DFT results

According to r2SCAN+rVV10, Sr3Te2S in I4/mmm (remark: without LO-TO splitting) has a top optical phonon of 216 cm-1. According to r2SCAN, CuMnHfS4 in Imma (remark: without LO-TO splitting) has a top optical phonon of 389 cm-1. At the r2SCAN+rVV10 level, Y2Cl3 (diyttrium trichloride) in C2/m (remark: without LO-TO splitting) shows a top optical phonon of 267 cm-1. At the r2SCAN level, KCr3S5 (potassium chromium sulfide) in C2/m (remark: without LO-TO splitting) shows a top optical phonon of 388 cm-1. At the r2SCAN level, Be2SnSiP4 in I-4 (remark: without LO-TO splitting) shows a top optical phonon of 598 cm-1. According to r2SCAN, rutile germanium(IV) oxide in P42/mnm (remark: without LO-TO splitting) has a top optical phonon of 855 cm-1. When it is measured, the highest zone-centre phonon is 870 cm⁻¹ (rutile, B2g Raman). At the r2SCAN level, Ti5Ge3O in P63/mcm (remark: without LO-TO splitting) shows a top optical phonon of 514 cm-1. According to r2SCAN, ZrLaSbO6 in P-31c (remark: without LO-TO splitting) has a top optical phonon of 675 cm-1. According to PBEsol+U, Sr2YbMoO6 (strontium ytterbium molybdenum oxide) in P21/c (remark: without LO-TO splitting) has a top optical phonon of 742 cm-1. According to r2SCAN, Rb9Au3O2 (rubidium gold oxide) in P-3m1 (remark: has imaginary modes; without LO-TO splitting) has a top optical phonon of 283 cm-1. At the r2SCAN level, Ca2Ta2O7 in C2/m (remark: without LO-TO splitting) shows a top optical phonon of 906 cm-1. According to r2SCAN, Ag2Sc2HfS6 (silver scandium hafnium sulfide) in P-31m (remark: without LO-TO splitting) has a top optical phonon of 340 cm-1. At the PBEsol+U level, alpha-MnTe in P63/mmc (remark: without LO-TO splitting) shows a top optical phonon of 191 cm-1. In experiments on MnTe (F-43m), the highest zone-centre phonon is 190 cm⁻¹ (film, 17 K, Raman scattering). According to r2SCAN, InP3O9 (indium metaphosphate) in Cc (remark: without LO-TO splitting) has a top optical phonon of 1328 cm-1. At the r2SCAN+rVV10 level, Sr3Ba3Sb4As2 in P-62m (remark: without LO-TO splitting) shows a top optical phonon of 242 cm-1. According to r2SCAN+rVV10, Ba2Sr2Bi2S (barium strontium bismuth sulfide) in I4/mmm (remark: without LO-TO splitting) has a top optical phonon of 327 cm-1. At the PBEsol level, M'-gadolinium orthotantalate (remark: without LO-TO splitting) shows a top optical phonon of 792 cm-1. At the r2SCAN level, CaInGaF6 in P312 (remark: without LO-TO splitting) shows a top optical phonon of 506 cm-1. According to r2SCAN, BaMg2V2O8 (barium magnesium vanadium oxide) in I41/acd (remark: without LO-TO splitting) has a top optical phonon of 937 cm-1. At the r2SCAN level, NbGdNaKO5 in P4/nmm (remark: without LO-TO splitting) shows a top optical phonon of 803 cm-1. According to r2SCAN, La2HfO5 (lanthanum hafnium oxide) in C2/c (remark: without LO-TO splitting) has a top optical phonon of 728 cm-1. According to r2SCAN+U, InAlCrF6 in C2 (remark: without LO-TO splitting) has a top optical phonon of 585 cm-1. According to r2SCAN, TiIrSi (titanium iridium silicide) in Pnma (remark: without LO-TO splitting) has a top optical phonon of 457 cm-1. At the r2SCAN level, olivine-type ZnEr2S4 (remark: without LO-TO splitting) shows a top optical phonon of 372 cm-1.